Simulation summary

rock-salt CsCl [Fm-3m] / revPBE / electron band mass 0.42 m0
tungsten sulfide (WS2), two-dimensional structure, +1% in-plane biaxial strain / r²SCAN / calculated bandgap energy 0.0 eV
ordered Hf0.5Zr0.5MoSi [#26], under biaxial strain of -0.8% in the (001) plane / r²SCAN / volume per atom 16 Å3/atom
intermetallic Ba3Ag2 [#148], -1% axial strain in the [11-20] direction / MACE-MPA-0 (machine-learned potential) / volume per atom 41 Å3/atom
As6B5Ga [#25], uniaxial [001] strain of -3%, laterally clamped / LDA (remark: doubtful: the gap is so narrow that the bands may be crossed or inverted) / calculated bandgap energy 0.1 eV
ordered W0.5Mo0.5Se2, two-dimensional structure / HSEsol (remark: doubtful: the step to a band edge, which was taken from another method's bands, may not hold here) / calculated bandgap energy 0.2 eV
intermetallic RhAl2 [#123] / LDA / average DOS within approximately ±0.2 eV of the Fermi level 0.407 states/eV per atom / mean magnitude of the group velocity on the Fermi surface 7.393 10⁵ m/s
GaScAl2O6 [R3], -0.75% biaxial strain in the (0001) plane / GGA-PBEsol / strain along the (0001) plane normal 0.549 %
rutile O2Ti, under biaxial strain of +1% in the (001) plane / TPSS / lowest optical phonon frequency at Γ (imaginary shown as negative) 125.2 cm-1
lithium thallium germanide (LiTlGe) [#186] / PET-MAD-S 1.6 (machine-learned potential) / volume per atom 22 Å3/atom
ordered AlSe0.75S0.25 [#156] / PBE+D3(BJ) / stiffness matrix element C13 10.08 GPa / stiffness matrix element C33 35.44 GPa / stiffness matrix element C44 8.90 GPa
ordered Sn0.25Si0.25Ge0.5 [#25] / GFN1-xTB (tight binding) (remark: without LO-TO splitting) / highest phonon wavenumber at q = 0 (without LO–TO splitting) 339 cm-1
sodium oxide (Na2O) [#224], in the Ag2O lattice / GGA-PBE / stiffness matrix element C11 43.17 GPa / stiffness matrix element C12 59.71 GPa / stiffness matrix element C44 9.23 GPa
S5SeSn3 [#156], (0001) in-plane biaxial strain of +1.5%, no out-of-plane cell relaxation / PET-MAD-S 1.6+D3(BJ) (machine-learned potential) / E_strained − E_unstrained 5.410 meV atom⁻¹ / average in-plane normal stress (+ tensile, − compressive) 2.396 GPa
silver scandium selenide (AgScSe2) [#141] / MACE-MPA-0 (machine-learned potential) (remark: without LO-TO splitting) / highest phonon wavenumber at q = 0 (without LO–TO splitting) 162 cm-1
zinc-blende CdS, +1.5% axial strain in the [001] direction / r²SCAN / volume per atom 26 Å3/atom [lab value: unstrained CdS (F-43m): volume 24.81 Å³/atom (diffraction)]